{"formula": "InSb3Se6", "sg": "P21/m, monoclinic", "xc": "HISS", "calculated Eg (HISS) [eV]": 0.83, "calculated HISS minimum direct gap minus fundamental gap [eV]": 0.00}
{"formula": "Ga4GeS4", "sg": "Pa-3", "xc": "HISS", "calculated Eg (HISS) [eV]": 3.32, "calculated HISS minimum direct gap minus fundamental gap [eV]": 0.00}
{"formula": "Ag2InGaO4", "sg": "P2/m", "xc": "HISS", "calculated Eg (HISS) [eV]": 2.49, "calculated HISS minimum direct gap minus fundamental gap [eV]": 0.12}
{"formula": "TlScS2", "sg": "P63/mmc", "xc": "HISS", "calculated Eg (HISS) [eV]": 1.59, "calculated HISS minimum direct gap minus fundamental gap [eV]": 1.52, "measured": "band gap 1.51 eV (optical)"}
{"formula": "ilmenite AgSbO3", "sg": "R-3", "xc": "HISS", "calculated Eg (HISS) [eV]": 2.69, "calculated HISS minimum direct gap minus fundamental gap [eV]": 0.04, "measured": "band gap 2.5 eV (ilmenite, ceramic, 300 K, spectroscopic ellipsometry)"}
{"formula": "chalcopyrite AgAlTe2", "xc": "HISS", "calculated Eg (HISS) [eV]": 2.46, "calculated HISS minimum direct gap minus fundamental gap [eV]": 0.00, "measured": "band gap 2.35 eV"}
{"formula": "LaAgO2", "sg": "R-3m, rhombohedral", "xc": "HISS", "calculated Eg (HISS) [eV]": 4.63, "calculated HISS minimum direct gap minus fundamental gap [eV]": 0.04}
{"formula": "orthorhombic SrSnO3", "sg": "Pnma, orthorhombic", "xc": "HISS", "calculated Eg (HISS) [eV]": 4.54, "calculated HISS minimum direct gap minus fundamental gap [eV]": 0.04, "measured": "band gap 4.16 eV"}
{"formula": "LiNbO3-type ZnSnO3", "xc": "HISS", "calculated Eg (HISS) [eV]": 4.18, "calculated HISS minimum direct gap minus fundamental gap [eV]": 0.00, "measured": "band gap 3.4 eV"}
{"formula": "CuBe2InS4", "sg": "I-42m, tetragonal", "xc": "HISS", "calculated Eg (HISS) [eV]": 3.44, "calculated HISS minimum direct gap minus fundamental gap [eV]": 0.00}
{"formula": "elpasolite Cs2LiYCl6", "sg": "Fm-3m", "xc": "HISS", "calculated Eg (HISS) [eV]": 7.07, "calculated HISS minimum direct gap minus fundamental gap [eV]": 0.00, "measured": "band gap 7.5 eV (estimate from optical spectroscopy)"}
{"formula": "In8(AsClF5)(AsF6)7", "sg": "P1, triclinic", "xc": "HISS", "calculated Eg (HISS) [eV]": 4.65}